First-principles data

GGA-PBEsol gives ordered Hf0.25Zr0.75O2 (No. 25) (-1% uniaxial strain along [010]) a unit-cell edge length a of 3.600 Å, a length of lattice vector b of 7.083 Å, a cell parameter along the c axis of 5.170 Å, a ρ of 7.308 g/cm3, a mean nearest-neighbor separation of 2.066 Å and a shortest Hf–X distance (X in the first shell) of 2.054 Å.
GGA-PBE predicts that Al7As4P3 (No. 5) (-1% biaxial strain in the (001) plane) has a unit-cell edge length a of 12.46 Å, a length of lattice vector b of 5.577 Å, a cell parameter along the c axis of 8.979 Å, a ρ of 3.127 g/cm3, a mean nearest-neighbor separation of 2.403 Å and a shortest As–X distance (X in the first shell) of 2.457 Å.
GGA-PBE gives ordered Mg0.5Zn0.5F2 (No. 113) a unit-cell edge length a of 4.747 Å, a cell parameter along the c axis of 6.269 Å, a ρ of 3.896 g/cm3, a mean nearest-neighbor separation of 2.027 Å, a shortest Mg–X distance (X in the first shell) of 2.022 Å and a maximum distance from Mg to its first-shell neighbors of 2.025 Å.
When C5Nb6 (C2/m) is measured, a = 5.447, b = 9.435, c = 5.447 Å (diffraction, on the paper's own axes). GGA-PBEsol predicts that monoclinic C5Nb6 (-1.2% biaxial strain in the (001) plane) has a unit-cell edge length a of 5.376 Å, a length of lattice vector b of 9.290 Å, a cell parameter along the c axis of 5.464 Å, a ρ of 7.963 g/cm3, a mean nearest-neighbor separation of 2.128 Å and a shortest C–X distance (X in the first shell) of 2.103 Å.
GGA-PBE predicts that KLaO6Zr2 (No. 38) has a unit-cell edge length a of 8.380 Å, a length of lattice vector b of 5.855 Å, a cell parameter along the c axis of 5.915 Å, a ρ of 5.223 g/cm3 and a mean nearest-neighbor separation of 2.195 Å.
Experiment gives I6PbTl4 (Pbam) a = 9.877, b = 19.117, c = 4.586 Å (diffraction, on the paper's own axes) and a density of 6.7 g/cm³ (measured density). GGA-PBEsol predicts that I6PbTl4 (No. 55) has a unit-cell edge length a of 9.756 Å, a length of lattice vector b of 18.77 Å, a cell parameter along the c axis of 4.536 Å, a ρ of 7.143 g/cm3 and a mean nearest-neighbor separation of 3.287 Å.
GGA-PBEsol gives CdO4SnZn (No. 51) (+3% uniaxial strain along [001]) a unit-cell edge length a of 6.097 Å, a length of lattice vector b of 3.238 Å, a cell parameter along the c axis of 9.219 Å, a ρ of 6.577 g/cm3, a mean nearest-neighbor separation of 2.041 Å and a shortest Sn–X distance (X in the first shell) of 1.996 Å.
GGA-PBEsol gives ordered Si0.5Ge0.125Sn0.375 (No. 160) (-1.6% biaxial strain in the (0001) plane) a unit-cell edge length a of 4.057 Å, a cell parameter along the c axis of 41.58 Å, a ρ of 4.549 g/cm3, a mean nearest-neighbor separation of 2.475 Å, a shortest Si–X distance (X in the first shell) of 2.352 Å and a maximum distance from Si to its first-shell neighbors of 2.585 Å.
r²SCAN gives HfO4Sn (No. 51) (-4.5% biaxial strain in the (100) plane) a unit-cell edge length a of 4.126 Å, a length of lattice vector b of 6.166 Å, a cell parameter along the c axis of 9.023 Å, a ρ of 5.225 g/cm3, a mean nearest-neighbor separation of 1.918 Å and a shortest Sn–X distance (X in the first shell) of 1.871 Å.
PBE+D3(BJ) gives CS2Ti2 (No. 139) (at 8 GPa) a unit-cell edge length a of 4.013 Å, a cell parameter along the c axis of 9.042 Å, a ρ of 3.919 g/cm3, a mean nearest-neighbor separation of 2.201 Å, a shortest C–X distance (X in the first shell) of 2.007 Å and a maximum distance from C to its first-shell neighbors of 2.007 Å.
r²SCAN gives ClCs2F (No. 166) (+1.2% biaxial strain in the (0001) plane) a unit-cell edge length a of 4.592 Å, a cell parameter along the c axis of 22.61 Å, a ρ of 3.862 g/cm3, a mean nearest-neighbor separation of 3.174 Å, a shortest Cl–X distance (X in the first shell) of 3.439 Å and a maximum distance from Cl to its first-shell neighbors of 3.439 Å.
r²SCAN gives CdSe3Te4Zn6 (No. 160) a unit-cell edge length a of 4.228 Å, a cell parameter along the c axis of 72.86 Å, a ρ of 5.529 g/cm3, a mean nearest-neighbor separation of 2.552 Å, a shortest Te–X distance (X in the first shell) of 2.613 Å and a maximum distance from Te to its first-shell neighbors of 2.799 Å.
GGA-PBEsol gives In2PbP2 (Cmcm) (+0.8% uniaxial strain along [100]) a unit-cell edge length a of 3.251 Å, a length of lattice vector b of 13.36 Å, a cell parameter along the c axis of 11.23 Å, a ρ of 6.793 g/cm3, a mean nearest-neighbor separation of 2.575 Å and a shortest In–X distance (X in the first shell) of 2.635 Å.
GGA-PBE predicts that Nb3Zr2N5 (R-3m) has a unit-cell edge length a of 3.170 Å, a cell parameter along the c axis of 38.91 Å, a ρ of 7.816 g/cm3 and a mean nearest-neighbor separation of 2.234 Å.
GGA-PBEsol predicts that Ag3Au3Sn2 (No. 25) (-0.8% uniaxial strain along [010]) has a unit-cell edge length a of 3.039 Å, a length of lattice vector b of 9.323 Å, a cell parameter along the c axis of 5.323 Å, a ρ of 12.69 g/cm3, a mean nearest-neighbor separation of 2.875 Å and a shortest Ag–X distance (X in the first shell) of 2.829 Å.
Measurements on C2Sr (I4/mmm) find a = 4.11, c = 6.68 Å (tetragonal) and a density of 3.19 g/cm³ (pycnometry). GGA-PBE predicts that CaC2-type C2Sr has a unit-cell edge length a of 4.128 Å, a cell parameter along the c axis of 6.813 Å, a ρ of 3.194 g/cm3 and a mean nearest-neighbor separation of 1.767 Å.
GGA-PBE predicts that In4Ga3AlN8 (Pm) has a unit-cell edge length a of 5.878 Å, a length of lattice vector b of 3.377 Å, a cell parameter along the c axis of 11.03 Å, a ρ of 6.124 g/cm3, a mean nearest-neighbor separation of 2.002 Å and an interaxial angle β in the conventional cell of 90.15 °.
GGA-PBE gives Y2ScInN4 (R3m) a unit-cell edge length a of 3.387 Å, a cell parameter along the c axis of 32.60 Å, a ρ of 6.054 g/cm3, a mean nearest-neighbor separation of 2.359 Å, a shortest Sc–X distance (X in the first shell) of 2.288 Å and a maximum distance from Sc to its first-shell neighbors of 2.354 Å.
GGA-PBEsol gives ordered Mg0.5Zn0.5O (No. 31) (+1% biaxial strain in the (001) plane) a unit-cell edge length a of 3.302 Å, a length of lattice vector b of 5.663 Å, a cell parameter along the c axis of 5.116 Å, a ρ of 4.224 g/cm3, a mean nearest-neighbor separation of 1.977 Å and a shortest Zn–X distance (X in the first shell) of 1.980 Å.
GGA-PBE predicts that Ca3O7SbV (No. 107) has a unit-cell edge length a of 3.931 Å, a cell parameter along the c axis of 20.29 Å, a ρ of 4.289 g/cm3 and a mean nearest-neighbor separation of 2.064 Å.
GGA-PBEsol gives ordered KTa0.5Nb0.5O3 (No. 38) (+0.75% biaxial strain in the (001) plane) a unit-cell edge length a of 4.012 Å, a length of lattice vector b of 8.024 Å, a cell parameter along the c axis of 7.983 Å, a ρ of 5.791 g/cm3, a mean nearest-neighbor separation of 2.133 Å and a shortest Nb–X distance (X in the first shell) of 1.920 Å.
GGA-PBEsol gives ordered In0.5Al0.5BSb2 (No. 8) (-2% biaxial strain in the (001) plane) a unit-cell edge length a of 13.73 Å, a length of lattice vector b of 3.955 Å, a cell parameter along the c axis of 7.133 Å, a ρ of 5.640 g/cm3, a mean nearest-neighbor separation of 2.382 Å and a shortest Sb–X distance (X in the first shell) of 2.250 Å.
GGA-PBEsol predicts that ZrTiN2 (R-3m) (+1.5% biaxial strain in the (0001) plane) has a unit-cell edge length a of 3.150 Å, a cell parameter along the c axis of 30.04 Å, a ρ of 6.451 g/cm3, a mean nearest-neighbor separation of 2.196 Å, a shortest N–X distance (X in the first shell) of 2.157 Å and a maximum distance from N to its first-shell neighbors of 2.259 Å.
In the lab, P2W (C2/m) shows a = 8.49, b = 3.162, c = 7.456 Å (alpha, monoclinic OsGe2-type, single crystal, single-crystal X-ray diffraction, on the paper's own axes) and a density of 9.3 g/cm³ (α). GGA-PBEsol gives monoclinic P2W a unit-cell edge length a of 8.461 Å, a length of lattice vector b of 3.150 Å, a cell parameter along the c axis of 7.453 Å, a ρ of 9.419 g/cm3, a mean nearest-neighbor separation of 2.379 Å and an interaxial angle β in the conventional cell of 119.2 °.